Task: estimate the PET-MAD-S 1.6 (machine-learned potential) result for GaV$_3$Ta$_3$Ge [R3, No. 146].
Answer: bulk modulus B$_0$ 164 GPa

Q: What does PBE+U give for AlEu$_2$Si$_6$ [C2/m, No. 12]?
A: The lattice constant a is 8.020 Å, the lattice parameter b is 8.643 Å, the c is 10.84 Å and the interaxial angle β in the conventional cell is 100.9 degrees.

Q: What does DFT-r2SCAN give for NaCl-type cadmium telluride (-4.5% (001) biaxial strain, out-of-plane dimension fixed)?
A: The density of states N(E) averaged over approximately E$_F$ ± 0.2 eV is 0.303 states/eV per atom, the mean magnitude of the group velocity on the Fermi surface is 5.817 10⁵ m/s, the E$_{strain}$ is 55.54 meV/atom and the average of the two in-plane principal stresses (tension taken as positive) is -7.797 GPa.

Q: What does revPBE give for NaLiCr2F8 [Immm]?
A: The magnetic moment per atom is 0.50 μB/atom.

Q: What does optB88-vdW give for KCsHCl [P4mm, No. 99] ([001] axis strained uniaxially by +1.2%)?
A: The directionally averaged hole effective mass (harmonic mean) is 1.319 m0, the E$_{strain}$ is 0.369 meV/atom and the stress along the uniaxial loading direction (positive for tension) is 0.302 GPa.

Task: estimate the DFT-r2SCAN result for AlInSb$_2$ [P3m1, No. 156] ([11$\bar{2}$0] axis strained by +1.5%, remaining dimensions unchanged).
Answer: average nearest-neighbour interatomic distance 2.728 Å, shortest bond length from Sb to its first coordination sphere 2.688 Å and maximum first-shell bond length around antimony 2.849 Å

Task: estimate the PET-MAD-S 1.6 (machine-learned potential) result for Mo$_2$NbMg [P2/m, No. 10].
Answer: G$_{VRH}$ 68.89 GPa, polycrystalline Young's modulus (Hill) 181.6 GPa, Poisson's ratio (Voigt–Reuss–Hill average) 0.318, polycrystalline longitudinal sound velocity 5.809 km s⁻¹, speed of sound (shear waves, polycrystal) 2.999 km s⁻¹ and Debye temperature from elastic constants 390.7 K

Q: What does GW (G₀W₀@PBEsol) give for rock salt sodium chloride [Fm$\bar{3}$m, No. 225]?
A: The calculated lowest direct bandgap is 8.093 eV.
In the lab, it shows a band gap of 8.5 eV (NaCl type).

Task: estimate the DFT (LDA) result for SnTiBa$_2$O$_6$ [P4/mmm, No. 123].
Answer: directionally averaged hole effective mass (harmonic mean) 1.028 m0

Task: estimate the DFT-PBEsol result for TaSbO$_5$ [I4mm, No. 107] (under 7.5 GPa pressure) (remark: doubtful).
Answer: directionally averaged hole effective mass (harmonic mean) 1.432 m0

Q: What does SevenNet-l3i5 (machine-learned potential) give for Ga$_5$InN$_6$ [Cm, No. 8] ((001)-plane biaxial strain: -1.5%)?
A: The E$_{strain}$ is 5.069 meV/atom and the average of the two in-plane principal stresses (tension taken as positive) is -4.432 GPa.

Q: What does PET-OMat-S+D3(BJ) (machine-learned potential) give for W$_4$S$_3$Se$_5$ [Cm, No. 8] ([010] axis strained uniaxially by -3%)?
A: The E$_{strain}$ is 11.23 meV/atom and the stress along the uniaxial loading direction (positive for tension) is -6.503 GPa.

Task: estimate the PET-OMAD-S (machine-learned potential) result for Hf$_3$Ge$_3$N$_8$ [R$\bar{3}$m, No. 166].
Answer: min. optical phonon freq. at Γ (imag. as negative) 52.54 cm^-1

Q: What does vdW-DF-C09 give for ZnCdSe$_2$ [P6$_3$mc, No. 186] ((0001)-plane biaxial strain: -3%)?
A: The directionally averaged hole effective mass (harmonic mean) is 0.222 m0.

Q: What does r2SCAN+rVV10 give for SnGa$_2$CdO$_6$ [P$\bar{3}$m1, No. 164] (remark: doubtful: it includes the strain energy of another functional's geometry)?
A: The E$_{form}$ is -1.80 eV per atom.

Q: What does EAM (force field) give for AuPtFe$_6$ [P4/mmm, No. 123] ([110] axis strained uniaxially by -0.75%)?
A: The mean atomic volume is 12.4 Å³ per atom.

Q: What does DFT-PBEsol give for CoFeLa$_2$O$_6$ [P$\bar{1}$, No. 2] ([100] axis strained by +4.5%, remaining dimensions unchanged)?
A: The average nearest-neighbour interatomic distance is 2.028 Å, the shortest bond length from O to its first coordination sphere is 1.913 Å and the maximum first-shell bond length around oxygen is 2.020 Å.

Task: estimate the optB86b-vdW result for Be [P63/mmc] (-0.8% biaxial strain in the (0001) plane).
Answer: mean atomic volume 7.9 Å³ per atom
Measurements on unstrained Be (P63/mmc) find a volume of 8.11 Å³/atom (diffraction).

Q: What does DFT (LDA) give for Sb$_2$GaN$_3$ [Cm, No. 8] (constrained to the In$_2$GaN$_3$ lattice)?
A: The density of states N(E) averaged over approximately E$_F$ ± 0.4 eV is 0.222 states/eV per atom.

Q: What does DFT-PBE give for Ge11Sn [Cm]?
A: The calculated bandgap energy is 0.00 eV.

Task: estimate the DFT-PBE result for In2GaAlN4 [Cm] (+1% uniaxial strain along [100]).
Answer: calculated lowest direct bandgap 0.701 eV

Q: What does PW91 give for VTi$_4$CN$_4$ [R3m, No. 160]?
A: The E$_{form}$ is -1.73 eV per atom.

Q: What does PET-OMAD-S (machine-learned potential) give for SnHfO$_4$ [I4$_1$/a, No. 88] (under 12 GPa pressure)?
A: The mean atomic volume is 10.6 Å³ per atom.

Q: What does DFT-r2SCAN give for AlScGa$_2$O$_6$ [P1, No. 1] ((100)-plane biaxial strain: +1.5%)?
A: The directionally averaged hole effective mass (harmonic mean) is 3.478 m0, the E$_{strain}$ is 3.304 meV/atom and the average of the two in-plane principal stresses (tension taken as positive) is 3.213 GPa.